Within WC, rock-salt SrS (space group Fm-3m) is found to have an electron effective mass m* of 0.39 m₀.
Fe3PtNi8 (space group Pmmm, orthorhombic) (-1.5% (100) biaxial strain) was studied in PBEsol, where its atomic volume equals 10.9 A^3/atom.
Within MACE-MPA-0 (machine-learned potential), ordered CdS0.5Se0.5 (space group P3m1, trigonal) is found to have an E_form of -0.64 eV per atom.
Within LDA, GeSi3 (space group Cm) (+0.5% uniaxial strain along [100]) (remark: doubtful) is found to have an electron effective mass m* of 0.27 m₀.
In the lab, TiO2 (P42/mnm) shows a band gap of 3.1 eV (rutile). Within WC, rutile (TiO2) is found to have a theoretical energy band gap of 1.86 eV.
Ta7Fe6B2C6 (space group P6/m, hexagonal) was studied in PBE, where its E_form equals -0.08 eV per atom.
Pd3Co3Si2Ge (space group Pm, monoclinic) (+4.5% [001]/[010] shear strain) was studied in MACE-MPA-0 (machine-learned potential), where its energy difference ΔE with respect to the unstrained lattice equals 6.478 meV/atom and its σ_shear equals 3.465 GPa.
B1 SiC (under uniaxial strain of +3.6% in the [111] direction) was studied in PBEsol, where its softest optical mode frequency at q = 0 (negative if unstable) equals 376.5 cm⁻¹.
InGa2Sb3 (space group P3m1, trigonal) was studied in PET-OMat-S (machine-learned potential) (remark: without LO-TO splitting), where its maximum zone-center phonon frequency (no LO-TO splitting) equals 201 cm⁻¹.
Within PBE+D3(BJ), CdI2-type HfSe2 (under uniaxial strain of +1.6% in the [11-20] direction) (remark: without LO-TO splitting) is found to have a maximum zone-center phonon frequency (no LO-TO splitting) of 216 cm⁻¹.
GeSb2S4 (space group R3m, rhombohedral) was studied in HSE06 (remark: doubtful: the step to a band edge, which was taken from another method's bands, may not hold here), where its theoretical lowest direct bandgap equals 0.224 eV.
Within PET-OMat-S (machine-learned potential), ordered Zn0.25Hg0.75Se (space group P-43m, cubic) is found to have a bulk modulus B of 45 GPa.
A two-dimensional (2D) nanosheet of AuInS2 was studied in PET-OMAD-S (machine-learned potential) (remark: without LO-TO splitting), where its maximum zone-center phonon frequency (no LO-TO splitting) equals 296 cm⁻¹.
CdZnSe2 (space group P3m1) was studied in rev-vdW-DF2, where its atomic volume equals 26.6 A^3/atom.
Within PBEsol, CsCl-type AlCo (remark: without LO-TO splitting) is found to have a maximum zone-center phonon frequency (no LO-TO splitting) of 341 cm⁻¹.
Ti2CoNiSi2 (space group Amm2) (-3% biaxial strain in the (010) plane) was studied in PBEsol, where its a equals 7.100 Å, its b-axis length equals 10.67 Å, its unit-cell parameter c equals 5.815 Å, its ρ equals 6.094 g/cm³, its average nearest-neighbor distance equals 2.347 Å and its shortest bond length from Co to its first coordination sphere equals 2.267 Å.
Ge7Sn (space group Amm2) was studied in GFN1-xTB (tight binding), where its DOS near EF (about ±0.2 eV) equals 0.029 states/eV per atom.
Within LDA, GeBi2SeTe3 (space group Imm2, orthorhombic) is found to have an atomic volume of 31.4 A^3/atom.
Within revPBE, ordered Ta0.5Nb0.5Sb (space group Imm2, orthorhombic) is found to have an atomic volume of 22.0 A^3/atom.
When unstrained LaMnSi2 (Cmcm) is measured, the ordered moment is 2.07 μB (for Mn, 2 K, neutron powder diffraction). Within RPBE, LaMnSi2 (space group Cmcm, orthorhombic) (+2.4% (100) biaxial strain) is found to have a DOS near EF (about ±0.2 eV) of 0.393 states/eV per atom, a spin polarization P close to the Fermi level of -11.17 % and a largest on-site spin moment of 1.991 Bohr magnetons.
Measurements on Ge (Fd-3m) find a bulk modulus of 76 GPa (isotropic aggregate from single-crystal elastic data). hexagonal-diamond Ge was studied in optB86b-vdW, where its bulk modulus B equals 61 GPa.
Within PBE, BaMgOSe (space group Pm, monoclinic) is found to have an atomic volume of 24.1 A^3/atom.
Within r2SCAN, La2CH2 (space group I-4m2, tetragonal) is found to have an E_form of -0.26 eV per atom.
Within MACE-MPA-0 (machine-learned potential), V2W2CN3 (space group Pmm2, orthorhombic) is found to have an atomic volume of 9.5 A^3/atom.